[PBE+D3(BJ)] trigonal Hf3 S3 Se1 Te2 (space group P31m, no. 157), under uniaxial strain of -2% in the [11-20] direction: atomic volume = 24.3 Å³ per atom
[WC] alpha-cristobalite SiO2 (space group P41212): atomic volume = 13.0 Å³ per atom; vs measured: volume = 14.40 Å³/atom (338 K, diffraction)
[DFT (PBEsol)] cubic Ir4 Ta1 Ti1 (space group F-43m, no. 216): atomic volume = 15.6 Å³ per atom
[GFN1-xTB (tight binding)] WMoS2Se2 (space group P3m1): atomic volume = 18.2 Å³ per atom
[r2SCAN meta-GGA] monoclinic Au2 Co1 Cu1 Sn4 (space group P2/m, no. 10), under uniaxial strain of +0.75% in the [001] direction: atomic volume = 19.9 Å³ per atom
[DFT (PBEsol)] hexagonal Cu1 N2 Ti1 (space group P63/mmc, no. 194): atomic volume = 9.4 Å³ per atom
[Stillinger-Weber (force field)] 4H-ZnS, (0001) plane strained biaxially by +3.6%: atomic volume = 20.4 Å³ per atom; vs measured: unstrained ZnS (4-layer polytype, P63mc): volume = 19.81 Å³/atom (diffraction)
[DFT (PBEsol)] rhombohedral C2 Hf1 Zr1 (space group R-3m, no. 166): atomic volume = 12.5 Å³ per atom
[DFT (PBE)] rhombohedral B2 Ta1 W1 (space group R-3m, no. 166): atomic volume = 11.6 Å³ per atom
[MACE-MPA-0 (machine-learned potential)] monoclinic ZrO2 (space group P21/c), -1% uniaxial strain along [001]: atomic volume = 12.2 Å³ per atom; vs measured: unstrained ZrO2 (P21/c): volume = 11.72 Å³/atom (diffraction)
[DFT (PBE)] HfZrSe4 (space group Pc), -2% biaxial strain in the (010) plane: atomic volume = 22.7 Å³ per atom
[CHGNet 0.3.0 (machine-learned potential)] Ga3AsSb2 (space group P3m1), +3% biaxial strain in the (0001) plane: atomic volume = 28.4 Å³ per atom
[PBE+D3(BJ)] orthorhombic Al1 B3 N4 (space group Imm2, no. 44), 2 GPa: atomic volume = 9.3 Å³ per atom
[CHGNet 0.3.0 (machine-learned potential)] FeCuCdAl (space group P4mm), at 8 GPa: atomic volume = 13.6 Å³ per atom
[rigid-ion Morse (force field)] rhombohedral Ba1 Fe2 O6 Ti1 (space group R3, no. 146): atomic volume = 11.9 Å³ per atom
[PBE+D3(BJ)] 3C-SiC (space group F-43m), -2% biaxial strain in the (001) plane: atomic volume = 10.1 Å³ per atom; vs measured: unstrained SiC (F-43m): volume = 10.35 Å³/atom (diffraction)
[r2SCAN meta-GGA] triclinic Hf3 O8 Sn1 (space group P-1, no. 2): atomic volume = 13.8 Å³ per atom
[PBE+D3(BJ)] HgCdZnTe3 (space group P3m1): atomic volume = 33.0 Å³ per atom
[PET-OMat-S+D3(BJ) (machine-learned potential)] In4Se3S (space group P3m1): atomic volume = 28.7 Å³ per atom
[r2SCAN meta-GGA] tetragonal Bi1 O6 Pb2 Ta1 (space group P4/mmm, no. 123): atomic volume = 15.3 Å³ per atom
[DFT (PBE)] hexagonal Nb5 Si3 (space group P63/mcm, no. 193), 2 GPa: atomic volume = 16.2 Å³ per atom; vs measured: Nb5 Si3 (I4/mcm) at ambient pressure: volume = 15.91 Å³/atom (diffraction)
[MACE-MPA-0+D3(BJ) (machine-learned potential)] ScYAl2O6 (space group Imm2): atomic volume = 9.9 Å³ per atom
[PET-OMat-S (machine-learned potential)] orthorhombic Ag1 Au1 In2 (space group Cmmm, no. 65): atomic volume = 22.0 Å³ per atom
[DFT (PBE)] monoclinic Co2 Ge1 Ni2 Si3 (space group Pm, no. 6), (001) plane strained biaxially by -1.5%: atomic volume = 12.2 Å³ per atom